| Crystal | Symmetry | Case | Method | Remark | Result | measured |
|---|---|---|---|---|---|---|
| SiO2 | Pccn | - | r2SCAN0 | - | calculated minimum direct band gap 8.651 eV | SiO2 (P42/mnm): optical gap = 8.75 eV (single crystal, 290 K, optical absorption threshold) |
| MnFeP2 | Cm | - | AM05 | - | calculated energy gap 0.00 eV | - |
| Hf5CN4 | R-3m | -2% uniaxial strain along [0001] | PBEsol | - | calculated energy gap 0.00 eV | - |
| HfZr3Si4Se4 | I4mm | - | MACE-MPA-0 (machine-learned potential) | doubtful: it relaxed to a cell whose proportions differ from the given one's by over 8% | mean atomic volume 18.5 Å³/atom | - |
| 2H delafossite copper gallium oxide | - | - | GW (G0W0 from PBE) | - | calculated energy gap 2.32 eV | CuGaO2 (Pna21): band gap = 1.47 eV (powder, diffuse reflectance absorption edge) |
| Mg10TlGa | C2 | - | PBE | - | mean atomic volume 22.5 Å³/atom | - |
| indium antimonide (InSb) | - | -1.5% biaxial strain parallel to (001) | revTPSS | - | mean atomic volume 34.6 Å³/atom | unstrained InSb (F-43m): volume = 33.98 Å³/atom (diffraction) |
| V2CP | P4/mmm | - | PET-MAD-S 1.6 (machine-learned potential) | - | Hill-averaged shear modulus GH 102.0 GPa; Young's modulus (Voigt–Reuss–Hill average) 265.2 GPa; C11 345.2 GPa; C12 219.7 GPa; C13 94.14 GPa; C33 477.5 GPa | - |
| NiCoO2 | R-3m | - | PBE | - | Fermi velocity averaged over the Fermi surface 2.893 10⁵ m/s | - |
| ZnY2SnS6 | P-6m2 | - | PBE | doubtful | near-Fermi-level density of states (DOS, window half-width ≈ 0.2 eV) 0.192 states/eV per atom | - |
| GeBi2S2Te2 | - | sheet, +0.8% uniaxial strain in its plane, at right angles to a shortest lattice vector | PBE | - | calculated minimum direct band gap 1.044 eV | - |
| TiVO4 | Pc | -1.5% biaxial strain parallel to (010) | PW91 | - | net spin moment 0.17 μB/atom | - |
| cubic calcium titanate | - | at 6 gigapascals | PET-OMAD-S (machine-learned potential) | - | mean atomic volume 11.0 Å³/atom | CaTiO3 (Pnma) at ambient pressure: volume = 11.18 Å³/atom (diffraction) |
| ScIn3N4 | P3m1 | +1.6% (0001) biaxial strain, out-of-plane dimension fixed | PBEsol | - | avg. NN distance rNN 2.150 Å; shortest N nearest-neighbour distance 2.096 Å; distance from N to its farthest first-shell neighbor 2.189 Å | - |
| BaSrZr2O6 | R3m | +0.75% biaxial strain parallel to (0001) | rigid-ion Morse (force field) | doubtful | mean atomic volume 14.7 Å³/atom | - |
| Ti2Si2MoC5 | R3m | -0.5% biaxial strain parallel to (10-10) | PBE | - | near-Fermi-level density of states (DOS, window half-width ≈ 0.2 eV) 0.351 states/eV per atom; total energy per atom referenced to zero strain 0.714 meV/atom; average in-plane stress (σxx + σyy)/2 (tensile > 0) -1.807 GPa | - |
| 1T-HfS2 | P-3m1 | - | PBE+D3(BJ) | - | me* 0.55 m₀ | - |
| Sc5Al2N7 | C2/m | - | r2SCAN | doubtful | me* 0.33 m₀ | - |
| platinum diselenide (PtSe2) | - | ultrathin sheet, in-plane uniaxial ε = -2.4%, ⊥ shortest lattice translation | PBE | - | hole effective mass mh* harmonically averaged over directions 1.803 m₀; total energy per atom referenced to zero strain 5.110 meV/atom; uniaxial stress (tension positive) -1.589 N/m | - |
| arsenopyrite iron arsenic sulfide | - | - | GW (G0W0 from PBE) | - | calculated energy gap 0.92 eV | band gap = 0.78 eV |
| Mg2SnGeO6 | R3 | - | LDA | doubtful: it includes the strain energy of another functional's geometry | formation enthalpy -2.49 eV per atom | - |
| cupric oxide (CuO) | P42/mmc | - | RPBE | - | K0 131 GPa | - |
| Hf2Zr3O10 | I4/mmm | +1% biaxial strain parallel to (001) | PET-OMAD-S (machine-learned potential) | - | total energy per atom referenced to zero strain 4.062 meV/atom; average in-plane stress (σxx + σyy)/2 (tensile > 0) 5.922 GPa | - |
| HfV2Sb3 | Cmcm | - | PBE | - | lattice parameter a 3.509 Å; lattice parameter b 10.29 Å; cell length c 13.40 Å | - |
| B1 tantalum carbide | - | at 3 gigapascals | PBEsol | - | calculated energy gap 0.00 eV | - |
| Li2VTe2 | P-4m2 | - | PBE | - | formation enthalpy -0.55 eV per atom | - |
| WMoS3Se | - | sheet, +0.8% uniaxial strain in its plane, at right angles to a shortest lattice vector | r2SCAN | - | me* 0.38 m₀ | - |
| ZrTiSi2 | Pmn21 | -3% axial strain in the [100] direction | LDA | - | near-Fermi-level density of states (DOS, window half-width ≈ 0.2 eV) 0.326 states/eV per atom | - |
| Y2Bi2NCl | P3m1 | - | r2SCAN+D3(BJ) | - | ρ 7.295 g cm⁻³; avg. NN distance rNN 2.825 Å; lattice parameter a 3.530 Å; cell length c 27.22 Å; average distance from the N site to its 6 nearest neighbors 2.507 Å | - |
| tantalum disulfide (TaS2) | - | ultrathin sheet | PBEsol | - | work function Φ 5.95 eV | - |
| ScInN2 | R-3m | - | LDA | doubtful: it includes the strain energy of another functional's geometry | formation enthalpy -1.39 eV per atom | - |
| rhodium dioxide (RhO2) | Fm-3m | - | r2SCAN | doubtful: it includes the strain energy of another functional's geometry | energy relative to the rutile phase 336.5 meV/atom | - |